At the hybrid DFT (HSE06) level, lithium niobite (LiNbO2) shows a calculated least direct gap of 2.40 eV.
According to hybrid DFT (HSE06), tetragonal Ba2ZnO2Te in P4/mmm has a calculated least direct gap of 0.88 eV, a density of 6.25 g/cm³ and an energy above competing phases of 90 meV/atom.
According to hybrid DFT (HSE06), monoclinic SrB2S4 in P2_1/c has a calculated least direct gap of 3.82 eV and a calculated band gap with spin-orbit coupling of 3.82 eV.
According to hybrid DFT (HSE06), delafossite AgInO2 in R-3m has a calculated least direct gap of 2.54 eV, a density of 7.14 g/cm³ and an energy above competing phases of -30 meV/atom. When it is measured, the smallest direct gap is 3.0 eV (3-layer polytype, powder, diffuse reflectance).